BaHf2O6Sn [Fm-3m] was studied in r2SCAN+rVV10, where its E_form equals -3.16 eV/atom.
GeLaRu2Si [I4mm] ((001)-plane biaxial strain: +0.75%) was studied in r²SCAN, where its D(E) averaged from about 0.2 eV below to about 0.2 eV above EF equals 0.409 states/eV per atom, its strain energy per atom equals 1.836 meV atom⁻¹ and its average of the two in-plane principal stresses (tension taken as positive) equals 2.174 GPa.
Within WC, CuV2 [Fmmm] ((001)-plane biaxial strain: +0.8%) is found to have a D(E) averaged from about 0.2 eV below to about 0.2 eV above EF of 0.823 states/eV per atom, an average Fermi velocity of 3.324 10⁵ m/s, a strain energy per atom of 1.628 meV atom⁻¹ and an average of the two in-plane principal stresses (tension taken as positive) of 2.245 GPa.
InAl3BP5 [Cm] was studied in r²SCAN, where its E_form equals -0.47 eV/atom.
Within MACE-MPA-0 (machine-learned potential), AgAuIn4 [Ama2] is found to have a compression modulus of 42 GPa.
Within GGA-PBEsol, LiLu2O6Os [P21/c] (using the LiLa2OsO6 cell parameters) (remark: doubtful: the gap is so narrow that the bands may be inverted) is found to have a directional harmonic mean hole mass ⟨1/mh*⟩⁻¹ of 2.263 m0.
MnPb4 [Fmmm] (+2% biaxial strain in the (001) plane, other dimensions held) was studied in r²SCAN (remark: not the ground state), where its net magnetic moment μ equals 0.00 μB per atom.
Within r2SCAN+D3(BJ), PtTe4Ti [P2/m] (1 GPa) is found to have an atomic volume of 26.1 Å³/atom.
HKO3Te [P-1] was studied in GGA-PBEsol, where its E_form equals -1.38 eV/atom.
Within PET-OMat-S (machine-learned potential), Cu2MgY [Fm-3m] is found to have a polycrystalline longitudinal elastic wave velocity vl of 4.089 km s⁻¹, a vt (polycrystal) of 1.791 km s⁻¹ and an elastic Debye temperature θD of 228.5 K.
Within HSE, Sr3CdPtO6 [R-3c] is found to have a computed E_gap of 3.81 eV.
Ni5Pu [P6/mmm] ((0001)-plane biaxial strain: +1%) was studied in r²SCAN (remark: doubtful), where its strain energy per atom equals 2.282 meV atom⁻¹ and its average of the two in-plane principal stresses (tension taken as positive) equals 2.867 GPa.
Ti3Ni3PtSb4 [Cm] (on the lattice of Ti3Ni3PtBi4) was studied in GGA-PBEsol, where its directional harmonic mean hole mass ⟨1/mh*⟩⁻¹ equals 0.764 m0.
LiNaO2Zn [P3m1] (uniaxially strained by -1.2% along [0001]) was studied in DFT-LDA, where its electron effective mass equals 0.29 m0.
Within revTPSS, Ge2MoTi3 [P-3m1] is found to have a D(E) averaged from about 0.2 eV below to about 0.2 eV above EF of 0.721 states/eV per atom.
Within GGA-PBEsol, BNi6Ti2 [Fm-3m] is found to have an E_form of -0.37 eV/atom.
Within HSE, CuMg2S4Sc [I-42m] is found to have an E_form of -1.43 eV/atom.
Within EAM (force field), Co3Ni5 [Pmm2] is found to have a lowest optical-branch frequency at the BZ center (negative for an imaginary mode) of 94.98 cm⁻¹.
Within PBEsol+SOC, CoCuNiW [Pmmm] is found to have a computed E_gap of 0.00 eV.
Within GGA-PBEsol, Mg6S5Se [C2/m] is found to have an εs of 15.3.
Cd2Mg2S7Zn3 [Cm] was studied in evGW@r2SCAN, where its computed lowest direct band-gap energy E_dir equals 3.812 eV.
Within vdW-DF2, La2RhCuGe4 [Amm2] is found to have a computed E_gap of 0.00 eV.
Within rVV10, C10H8BrN3O2 [P21/m] ((001)-plane biaxial strain: +2%) is found to have an atomic volume of 10.8 Å³/atom. Experiment gives unstrained C10H8BrN3O2 (P21/m) a volume of 11.25 Å³/atom (295 K, diffraction).
Within BEEF-vdW, F6GeRh [R-3] (remark: doubtful: it includes the strain energy of another functional's geometry) is found to have an E_form of -1.93 eV/atom.
NbMn8Ru3 [P3m1] was studied in HSE, where its computed E_gap equals 0.00 eV.
AuV [R-3m] was studied in r²SCAN, where its atomic volume equals 15.4 Å³/atom.
C8CrTa4WZr2 [P-1] (+3% (001) biaxial strain, out-of-plane dimension fixed) was studied in OFR2, where its D(E) averaged from about 0.4 eV below to about 0.4 eV above EF equals 0.352 states/eV per atom, its spin polarization near the Fermi level equals 1.53 % and its maximum spin magnetic moment on a single atom equals 2.497 μ_B.
Within r2SCAN+D4, LuF3 (lutetium trifluoride) [Pm-3m] (uniaxially strained by +2.4% along [001]) is found to have a strain energy per atom of 6.560 meV atom⁻¹ and a tension-positive uniaxial stress of 5.588 GPa.
Within TASK, CrN (chromium mononitride) [I4/mmm] (uniaxially strained by -3% along [100]) is found to have a net magnetic moment μ of 0.00 μB per atom.
Within BEEF-vdW, AcNaPb2S4 [F222] (remark: doubtful: it includes the strain energy of another functional's geometry) is found to have an energy relative to the I4/mmm ordering of 17.57 meV atom⁻¹.
Within MACE-MPA-0 (machine-learned potential), D022 VAl3 [I4/mmm] (+2% biaxial strain in the (110) plane) is found to have a strain energy per atom of 11.07 meV atom⁻¹ and an average of the two in-plane principal stresses (tension taken as positive) of 5.997 GPa.
BaFeO6Pt [P-31c] (FM spin arrangement) was studied in GGA-PBEsol, where its net magnetic moment μ equals 0.24 μB per atom.